Computed values

When CuCaP (P6_3/mmc, #194) (+1% biaxial strain in the (0001) plane, other dimensions held) is calculated with DFT (r2SCAN), the E(ε) − E(0) is 2.341 meV/atom and the average of the two in-plane principal stresses (tension taken as positive) is 2.303 GPa. We ran DFT (r2SCAN) on ZnSn4Te5 (I4/mmm, #139) and found that its calculated bandgap is 0.0 eV. We ran DFT-LDA on a 2D form of ordered GeS0.5Se0.5 (+1% uniaxial strain in its plane, at right angles to a shortest lattice vector) and found that its E(ε) − E(0) is 0.187 meV/atom and its σ2D (uniaxial, tensile positive) is 0.213 N/m. We ran PET-OMAD-S (machine-learned potential) on Ti5Hf2N7 (Immm, #71) (-3.6% biaxial strain in the (001) plane, other dimensions held) and found that its E(ε) − E(0) is 54.75 meV/atom and its average of the two in-plane principal stresses (tension taken as positive) is -26.89 GPa. We ran DFT (PBEsol) on InBSb2 (P3m1) and found that its lattice constant a is 4.046 Å, its cell length c is 7.142 Å, its ρ is 6.053 g/cm^3, its nearest-neighbor distance averaged over all atoms is 2.429 Å, its shortest In nearest-neighbour distance is 2.723 Å and its d_max from In to its first coordination shell is 2.799 Å. When TaNBr (P3m1, #156) (at 3 GPa) is calculated with DFT-LDA, the density of states N(E) averaged over approximately EF ± 0.4 eV is 0.407 states/eV per atom. We ran DFT (PBEsol) on CdZnS2 (P3m1) (on the lattice of CdZnSe2) and found that its calculated min. direct gap is 0.961 eV. We ran PET-OMat-S (machine-learned potential) on ordered In0.8Al0.2P0.6Sb0.4 (R3m, #160) and found that its second-order elastic constant C44 is 21.93 GPa, its νH is 0.290, its Vickers hardness HV from an empirical formula is 3.581 GPa, its polycrystalline P-wave velocity is 4.127 km/s, its polycrystalline shear wave velocity is 2.243 km/s and its Debye characteristic temperature from elastic data is 242.6 K. We ran DFT (PBE) on ordered PbS0.75Se0.25 (R-3m, #166) (at 3 GPa) and found that its lattice constant a is 4.211 Å, its cell length c is 41.25 Å, its ρ is 7.896 g/cm^3, its nearest-neighbor distance averaged over all atoms is 2.967 Å, its shortest S nearest-neighbour distance is 2.956 Å and its d_max from S to its first coordination shell is 2.959 Å. We ran PBE+D3(BJ) on ZrTiSn2Te8 (P2/m) and found that its density of states N(E) averaged over approximately EF ± 0.4 eV is 0.553 states/eV per atom. We ran DFT (PBEsol) on RuPd2NiSi4 (Pm) (-1.2% uniaxial strain along [100]) and found that its density of states N(E) averaged over approximately EF ± 0.2 eV is 0.286 states/eV per atom, its E(ε) − E(0) is 1.113 meV/atom and its stress along the uniaxial loading direction (positive for tension) is -1.979 GPa. When PbSnNa2I6 (P4/mmm, #123) is calculated with PET-MAD-S 1.6 (machine-learned potential), the V/N is 49 Å³ per atom. When SnZrPbBaO6 (Pmm2, #25) is calculated with DFT (PBEsol), the hole conductivity effective mass (directional harmonic mean) is 0.701 m₀. When NbCuO3 (R-3c, #167) (-3.6% uniaxial strain along [1-100]) is calculated with DFT-LDA, the E(ε) − E(0) is 4.180 meV/atom and the stress along the uniaxial loading direction (positive for tension) is -3.916 GPa. We ran SevenNet-0 (machine-learned potential) on Na2GaAlO4 (Pc) and found that its enthalpy of formation is -2.3 eV atom⁻¹. When SnHf2Se6 (Immm, #71) is calculated with DFT (PBEsol), the density of states N(E) averaged over approximately EF ± 0.2 eV is 0.426 states/eV per atom. We ran hybrid DFT (HSE06) on 3C-SiC (+2% biaxial strain in the (111) plane) and found that its calculated min. direct gap is 5.547 eV. Experiment gives unstrained SiC (cubic, F-43m) a smallest direct gap of 6.0 eV (300 K). We ran DFT (PBEsol) on Sn2GeSi3N8 (Pm) (-3% biaxial strain in the (001) plane, other dimensions held) and found that its average electron effective mass is 0.36 m₀. We ran PBE+U on Ta2Cr2BaO9 (Cmc2_1, #36) and found that its enthalpy of formation is -2.9 eV atom⁻¹. When hexagonal BiNa3 (P6_3/mmc, #194) is calculated with rVV10 (remark: doubtful: it includes the strain energy of another functional's geometry), the enthalpy of formation is -0.4 eV atom⁻¹. In the lab, it shows a formation enthalpy of -190.5 kJ/mol. We ran DFT (PBEsol) on ordered ZnGa1.5Al0.5O4 (R-3m, #166) (+0.75% biaxial strain in the (0001) plane) (remark: doubtful) and found that its hole conductivity effective mass (directional harmonic mean) is 2.005 m₀. When ordered Mg0.5Zn0.5O (P3m1, #156) is calculated with DFT-LDA (remark: doubtful: it includes the strain energy of another functional's geometry), the enthalpy of formation is -2.3 eV atom⁻¹. When ordered Ge0.25Sn0.75O2 (P-4m2, #115) is calculated with DFT (PBEsol), the ρ is 5.942 g/cm^3, the nearest-neighbor distance averaged over all atoms is 1.988 Å, the lattice constant a is 3.946 Å, the cell length c is 9.993 Å and the mean distance d_avg of the 4 nearest atoms from the Sn site is 2.041 Å. We ran SevenNet-l3i5 (machine-learned potential) on Y2ScLaO6 (P3m1, #156) and found that its enthalpy of formation is -3.4 eV atom⁻¹. When ordered W0.25Mo0.75Te2 (Pmm2, #25) (-1% biaxial strain in the (010) plane) is calculated with rev-vdW-DF2, the lattice constant a is 3.510 Å, the lattice constant b is 14.24 Å, the cell length c is 6.080 Å, the ρ is 8.157 g/cm^3, the nearest-neighbor distance averaged over all atoms is 2.728 Å and the shortest Te nearest-neighbour distance is 2.727 Å. We ran PBE+D3(BJ) on As2Se3 (R-3m, #166) and found that its V/N is 22 Å³ per atom. In experiments on As2Se3 (P21/c), the volume is 25.62 Å³/atom (diffraction). When SnCuAg (I4/mmm, #139) (+2.4% uniaxial strain along [110]) is calculated with DFT (PBE), the V/N is 19 Å³ per atom. When GaHg2BC2 (P-6m2, #187) is calculated with DFT (PBEsol), the density of states N(E) averaged over approximately EF ± 0.2 eV is 0.427 states/eV per atom. We ran LDA (VWN) on 1T-TaS2 (P-3m1) (remark: doubtful: it includes the strain energy of another functional's geometry) and found that its E − E_2H is 21.89 meV/atom. We ran PET-MAD-S 1.6 (machine-learned potential) on ordered Sc1.5Al0.5YN3 (C2/m, #12) and found that its lowest zone-center optical phonon frequency (negative if imaginary) is -125.8 1/cm. When Sr2TiIrO6 (P4/mcc) is calculated with DFT (PBE), the ρ is 6.868 g/cm^3, the nearest-neighbor distance averaged over all atoms is 2.101 Å, the lattice constant a is 5.598 Å and the cell length c is 7.890 Å. We ran PET-OMat-S (machine-learned potential) on ZnBeSe2 (P3m1, #156) (remark: without LO-TO splitting) and found that its highest-frequency Γ mode without LO–TO splitting is 496 1/cm.